First-principles data

Crystal  Symmetry  System  Theory  Remark  Theoretical energy gap [eV]  observed
CaSr3S4  P4/mmm  -  evGW0@r2SCAN  -  4.36  -
In₃GaAsPSb₂  Cm  (001) biaxial strain, ε = -0.5%  HISS  -  0.53  -
copper gallium oxide CuGaO₂  C2/m  -  HSE06  -  2.43  CuGaO2 (delafossite): optical gap = 3.6 eV (direct absorption edge)
Cu₂ZnSiSSe₃  Cm  (001) biaxial strain, ε = -0.8%  PBE0  -  2.51  -
CdZn₄Se₄Te  R3m  +1.6% biaxial strain parallel to (112̄0), zero out-of-plane strain  LDA  -  0.00  -
calcium vanadium oxide CaVO₃  R3̄c  -  HSE06  doubtful: a missing or small moment may come from starting with too little spin, or none  0.00  -
Pb4S3Se  P4/mmm  on the lattice of Ca4S3Se  PBEsol  -  0.00  -
Na2SO4  I-42m  -  r2SCAN0+SOC  -  7.82  -
AgNCO  P2₁/m  +2% biaxial strain parallel to (001), zero out-of-plane strain  LDA  -  3.11  -
beta-HgS  F4̄3m  -  HSE06  -  0.21  HgS (F-43m): optical gap = 0.54 eV (film, absorption edge from transmission and reflection)
yttrium nickel gold carbide Y₂NiAuC  P4/mmm  in the unit cell of Y₂NiCuC  HSE06  -  0.00  -
LaFCl2  P63/mmc  -  HSE06+D3  -  6.03  -
intermetallic SrMgZnGa₂  I4̄m2  under 2 GPa  HSE06  -  0.00  -
Sr2RuAlO6  Fm-3m  +0.5% biaxial strain in the (001) plane  HSE06  not the ground state  1.81  -
intermetallic TiMnNiAl  F4̄3m  -  r2SCAN  -  0.00  -
intermetallic NbWAlCu  Pmm2  in the unit cell of NbWIrCu  PBEsol  -  0.00  -
magnesium gold nitride Mg₃AuN  Pm3̄m  -  r2SCAN  -  0.00  -
Hf3TiP4  P3m1  at 5 GPa  r2SCAN+SOC  -  0.00  -
indium lead antimonide InPbSb  P6₃mc  -  OFR2  -  0.00  -
SrGeS₂  R3̄m  -  DD-r2SCANH  -  2.49  -
intermetallic YZrIr₂Al  I4̄m2  +2.4% uniaxial deformation along [001], cell otherwise fixed  HSE06  -  0.00  -
gallium aluminum phosphide GaAl₅P₆  Pmm2  -  PBEsol  -  1.43  -
intermetallic VRu  P4/mmm  -  rMS-RPBEl  -  0.00  VRu (CsCl type, Pm-3m): band gap = 0 eV (a metal, no gap)
TeO₂  Aea2  -  HSE06+D3(BJ)  doubtful  0.52  TeO2 (P41212): band gap = 3.58 eV (powder, 295 K, diffuse reflectance)